Computed values

[DFT-PBEsol] CoRu3 (C2/m): V/N = 12.6 Å3/atom
[N12] monoclinic Ca₂MgY₃Te₃Se₃ (Cm): V/N = 25.6 Å3/atom
[SevenNet-0 (machine-learned potential)] SrCO3 (R3m), -1.5% uniaxial strain along [0001]: V/N = 13.3 Å3/atom; vs experiment: unstrained SrCO3 (Pnma): volume = 12.95 Å³/atom (diffraction)
[MACE-MPA-0 (machine-learned potential)] Ge2Sc (Fmmm) (remark: doubtful: it relaxed to a cell whose proportions differ from the given one's by over 8%): V/N = 19.2 Å3/atom
[PET-MAD-S 1.6 (machine-learned potential)] hexagonal V₂Rh₃Ir₃ intermetallic (P6̄m2): V/N = 13.6 Å3/atom
[r2SCAN+SOC] orthorhombic Zr₂Ta₂SiGe (Imma), +2% (001) biaxial strain: V/N = 18.9 Å3/atom
[GAM] trigonal TaMoCN (P3̄m1): V/N = 10.6 Å3/atom
[DFT-r2SCAN] orthorhombic Ag₂AsOF₅ (Imm2): V/N = 17.0 Å3/atom
[BEEF-vdW] rhombohedral potassium sodium lead bromide (KNaPb₂Br₆) (R3), [11̄00] axis strained uniaxially by +0.8%: V/N = 38.0 Å3/atom
[r2SCAN+SOC] C15 TaV₂, [110] axis strained uniaxially by -2%: V/N = 14.8 Å3/atom; vs experiment: unstrained TaV2 (Fd-3m): volume = 15.29 Å³/atom (diffraction)
[AM05] tetragonal VIr₂Zn intermetallic (P4/mmm), +2% (001) biaxial strain: V/N = 13.6 Å3/atom
[vdW-DF3-opt1] tetragonal xenon(II) fluoride (I4/mmm), under 2 GPa: V/N = 18.5 Å3/atom
[DFT-PBEsol] M-YTaO4 (C2/c): V/N = 12.1 Å3/atom; vs experiment: YTaO4 (P2/c): volume = 12.25 Å³/atom (diffraction)
[DFT-HSE06] rhombohedral HfTiNiW₃ intermetallic (R3m): V/N = 16.4 Å3/atom
[MACE-MPA-0 (machine-learned potential)] trigonal yttrium titanium gold germanide (YTiAu₂Ge₂) (P3m1): V/N = 19.4 Å3/atom
[PET-OMat-S (machine-learned potential)] orthorhombic Ta₂Al intermetallic (Cmcm) (remark: doubtful: it relaxed to a cell whose proportions differ from the given one's by over 8%): V/N = 17.5 Å3/atom